FrK₂TaO₄ in I4̄2m by MS1 -> volume 22.7 Å³/atom
Li₂CdSiSe₄ in I4̄, ε = -2.4% along [100], all other strain components zero by mBJ -> theoretical band gap 3.59 eV
ordered Cd₀.₅Hg₀.₂₅Zn₀.₂₅Te in P3m1, +6.75% shear deformation between [0001] and [112̄0] by HISS -> lowest optical phonon at the zone centre (negative if imaginary) 23.10 cm⁻¹
rock-salt InAs in Fm3̄m, +1% biaxial strain parallel to (001) by PET-OMat-S (machine-learned potential) (remark: without LO-TO splitting) -> top optical phonon 107 cm-1; vs observed: unstrained InAs (F-43m): highest zone-centre phonon 215 cm⁻¹ (polycrystal, far-infrared reflectivity)
Cu2Co2PtNi in P4/mmm, +1% biaxial strain in the (001) plane by PBEsol (remark: without LO-TO splitting) -> top optical phonon 279 cm-1
Co3V2O8 in P-1 by PBEsol (remark: without LO-TO splitting) -> top optical phonon 836 cm-1
BaNiO₃ in P6₃mc, +1% biaxial strain parallel to (0001) by HSE06 -> theoretical smallest direct gap 3.196 eV
TiRu₂NiAl₂ in Cmmm, cell parameters taken from TiRu₂RhAl₂ by PBEsol (remark: without LO-TO splitting) -> top optical phonon 338 cm-1
Be5MgS4Te2 in P3m1 by HSE06 -> volume 18.3 Å³/atom
SrPb₄S₅ in Immm by LDA (remark: doubtful) -> mean electron mass 0.24 m_e
La₂NiSn₃ in Pmm2, cell parameters taken from La₂NiGe₃ by BEEF-vdW -> density of states within about 0.2 eV of the Fermi level 0.479 states/eV per atom
InAl₃N₃P in Pm by r²SCAN -> volume 13.7 Å³/atom